We ran PET-MAD-S 1.6 (machine-learned potential) on trigonal ordered Sn0.25Ge0.75Pb2 (No. 156) and found that its VRH shear modulus G is 14.26 GPa, its Young's modulus (Voigt–Reuss–Hill average) is 38.11 GPa, its elastic constant C11 is 60.77 GPa, its elastic constant C12 is 29.02 GPa, its elastic constant C13 is 26.43 GPa and its elastic constant C33 is 63.83 GPa. We ran DFT (r2SCAN) on trigonal Au2In2Sb (No. 164) (remark: without LO-TO splitting) and found that its ω_max(Γ) is 136 cm^-1. When tetragonal SrTaIr2Al (No. 119) (with the lattice vectors of SrHfIr2Al) is calculated with DFT-PBEsol, the electron-phonon resistivity at 300 K is 44.9 uOhm cm. We ran DFT (r2SCAN) on rhombohedral InCu2Sn4 (No. 166) ((11-20) in-plane biaxial strain of -1%) and found that its lattice parameter c is 27.62 Å, its mass density is 7.471 g cm⁻³, its average nearest-neighbour interatomic distance is 2.737 Å, its minimum distance from In to its nearest neighbors is 2.761 Å, its longest In–neighbour distance in the first coordination sphere is 3.105 Å and its lattice strain perpendicular to the (11-20) planes is 1.117 %. When orthorhombic Ba4P2O (No. 64) ((001) in-plane biaxial strain of -0.5%) is calculated with DFT-PBEsol (remark: without LO-TO splitting), the ω_max(Γ) is 386 cm^-1. When stannite-type Cu2ZnSiS4 is calculated with DFT-PBEsol, the formation energy per atom is -0.60 eV per atom. We ran DFT-PBEsol on hexagonal Ba2AgAuAs2 (No. 187) and found that its atomic volume is 26.6 Å3/atom. We ran rSCAN on AlB2-type VB2 (No. 191) (under uniaxial strain of +3% in the [0001] direction, other dimensions fixed) and found that its average DOS within approximately ±0.2 eV of the Fermi level is 0.427 states/eV per atom and its ⟨vF⟩ is 4.806 10⁵ m/s. We ran hybrid DFT (HSE06) on hexagonal ordered V2BSn0.5Ge0.5 (No. 187) and found that its formation energy per atom is -0.39 eV per atom. When orthorhombic Ir6Zn3ZrAl2 (No. 71) ((100) in-plane biaxial strain of -0.75%) is calculated with PET-OMat-S (machine-learned potential), the frequency of the lowest Γ-point optical mode (negative values denote imaginary frequencies) is 75.70 cm^-1. We ran DFT (r2SCAN) on rhombohedral KScIn2Br6 (No. 146) and found that its theoretical lowest direct band-gap energy E_dir is 2.887 eV. We ran DFT-PBEsol on Na2LiGaF6 (Fm-3m) (remark: without LO-TO splitting) and found that its ω_max(Γ) is 574 cm^-1. We ran DFT-PBEsol on orthorhombic ordered In0.8Al0.2P0.2As0.8 (No. 44) (at a pressure of 1.5 GPa) (remark: without LO-TO splitting) and found that its ω_max(Γ) is 353 cm^-1. We ran PBEsol+U on Mg3Zn3S2Te4 (P1) (remark: doubtful) and found that its directionally averaged hole effective mass (harmonic mean) is 0.635 m₀. When Cs2AlH5 (P4/mmm) is calculated with hybrid DFT (HSE06), the atomic volume is 19.8 Å3/atom. We ran r²SCAN+SOC on tetragonal TiVC (No. 122) and found that its atomic volume is 12.0 Å3/atom. When tetragonal AgCu2Pt (No. 119) is calculated with DFT (LDA) (remark: doubtful), the ⟨vF⟩ is 7.911 10⁵ m/s. We ran rMS-RPBEl on Pt2Si (P-62m) and found that its average DOS within approximately ±0.2 eV of the Fermi level is 0.196 states/eV per atom. When orthorhombic SnCl3Br (No. 31) is calculated with HSE06+D3(BJ), the atomic volume is 32.3 Å3/atom. We ran SevenNet-l3i5 (machine-learned potential) on rhombohedral ordered In0.5Ga0.5Sb (No. 160) and found that its frequency of the lowest Γ-point optical mode (negative values denote imaginary frequencies) is 25.77 cm^-1. When orthorhombic KRbZnSnTe4 (No. 23) is calculated with DFT (r2SCAN), the Γ-point frequency of the computational cell's topmost phonon branch is 200.4 cm^-1 and the mixing energy relative to Rb2ZnSnTe4 and K2ZnSnTe4 in the I-42m structure is 2.272 meV/atom. We ran DFT (r2SCAN) on Cd2HfO4 (C2/m) (+2.25% biaxial strain in the (001) plane, other dimensions held) and found that its theoretical lowest direct band-gap energy E_dir is 2.144 eV. When cubic BaY3Pd (No. 221) is calculated with DFT-PBEsol, the atomic volume is 33.9 Å3/atom. When hexagonal SrBaNI (No. 186) is calculated with DFT (r2SCAN) (remark: without LO-TO splitting), the ω_max(Γ) is 407 cm^-1. We ran DFT-PBEsol on orthorhombic BaInZn2Ge (No. 44) and found that its formation energy per atom is -0.36 eV per atom. When cubic GaP2 (No. 205) (with the lattice vectors of SiP2) is calculated with DFT (LDA) (remark: doubtful), the average DOS within approximately ±0.4 eV of the Fermi level is 0.419 states/eV per atom. We ran LDA (VWN) on Ag3Sb (Pmmn) (+2.25% biaxial strain in the (010) plane) and found that its average DOS within approximately ±0.2 eV of the Fermi level is 0.244 states/eV per atom. We ran hybrid DFT (HSE06) on Al3NAs2 (I-4m2) (+1.5% uniaxial strain along [110]) and found that its theoretical electronic band gap is 1.04 eV. When hexagonal HfB2 ([1-100] axis strained uniaxially by +2%) is calculated with DFT-PBEsol, the atomic volume is 9.9 Å3/atom. Experimentally, unstrained HfB2 (P6/mmm) has a volume of 9.90 Å³/atom (diffraction). We ran DFT (r2SCAN) on tetragonal In3P2Sb (No. 115) (remark: doubtful: the gap is so narrow that the bands may be inverted) and found that its average electron effective mass is 0.03 m₀. We ran vdW-DF2 on trigonal CsK2I3 (No. 164) (with the lattice vectors of RbK2I3) and found that its theoretical lowest direct band-gap energy E_dir is 3.541 eV. We ran MACE-MPA-0 (machine-learned potential) on HfTa3In8 (I4/mmm) and found that its atomic volume is 22.0 Å3/atom.